Simulation summary

hexagonal In2GaAlO6 (P-6m2) by DFT (r2SCAN) => softest optical mode frequency at q = 0 (negative if unstable) 91.26 1/cm, mean phonon thermal conductivity κph at a temperature of 300 K 23.82 W m⁻¹ K⁻¹, κL perpendicular to c at 300 K 25.59 W m⁻¹ K⁻¹, κph ∥ c at 300 K 20.29 W m⁻¹ K⁻¹, mean phonon thermal conductivity κph at 300 K, excluding phonon-isotope scattering 23.91 W m⁻¹ K⁻¹
triclinic LiAgCdSiSe3Te (P1) by r2SCAN+SOC => V/N 26 A^3/atom
super-Cmcm InSb by hybrid DFT (HSE06) => V/N 28 A^3/atom [measured: InSb (F-43m): volume = 34.12 Å³/atom (diffraction)]
Ag2Al (C2/m) by EAM (force field) (remark: without LO-TO splitting) => top zone-centre optical mode 243 1/cm
orthorhombic C3Ge2Si (Imm2) by DFT (r2SCAN) => ρ 4.918 g/cc, ⟨dNN⟩ 1.788 Å, lattice constant a 3.186 Å, unit-cell edge length b 9.538 Å, c-axis length 4.654 Å, average nearest-neighbor distance at the 4-coordinate C site 1.859 Å
Al3NPAs (P3m1), at 8 GPa by DFT (r2SCAN) => softest optical mode frequency at q = 0 (negative if unstable) 75.52 1/cm
trigonal Ta4VCN4 (P3m1) by MACE-MPA-0 (machine-learned potential) => VRH shear modulus G 122.6 GPa, aggregate Young's modulus Y (VRH) 328.2 GPa, elastic tensor component C11 579.8 GPa, elastic tensor component C12 240.7 GPa, elastic tensor component C13 200.8 GPa, elastic tensor component C33 607.6 GPa
monoclinic Sn3Ge3Se4Te2 (Cm) by DFT (PBEsol) => V/N 26 A^3/atom